Calculated properties

Measurements on NbAs (I41md) find a bulk modulus of 180 GPa (tetragonal, high-pressure XRD). GGA-PBE gives NbAs (niobium arsenide) (space group I4$_1$md, #109) a bulk modulus of 162 GPa. GGA-PBE gives cubic perovskite CsCaBr3 (space group Pm-3m) a bulk modulus of 20 GPa. Experimentally, Fe (Im-3m) has a bulk modulus of 160 GPa (approximate value). MEAM (force field) gives α-iron a bulk modulus of 173 GPa. PET-MAD-S 1.6 (machine-learned potential) predicts that TiSiO$_4$ (titanium orthosilicate) (space group Cmmm, #65) has a bulk modulus of 255 GPa. GGA-PBEsol gives In$_3$PAs$_2$ (space group Pmm2, #25) a bulk modulus of 59 GPa. GGA-PBEsol predicts that SnGeO$_4$ (space group Cmmm, #65) has a bulk modulus of 211 GPa. MACE-MPA-0 (machine-learned potential) predicts that Mo$_6$IrPt intermetallic (space group Pm-3, #200) has a bulk modulus of 295 GPa. PET-OMat-S (machine-learned potential) gives mercury gallium telluride (HgGaTe$_2$) (space group R-3m, #166) a bulk modulus of 45 GPa. PET-OMAD-S (machine-learned potential) gives sodium gold bromide (Na$_3$AuBr$_4$) (space group I4/mmm, #139) a bulk modulus of 24 GPa. PET-OMAD-S (machine-learned potential) gives CdCu5 (space group P6/mmm) a bulk modulus of 121 GPa. GGA-PBE predicts that B$_3$AlP$_2$Sb$_2$ (space group Amm2, #38) has a bulk modulus of 92 GPa. MACE-MPA-0 (machine-learned potential) gives zincblende SiGe a bulk modulus of 75 GPa.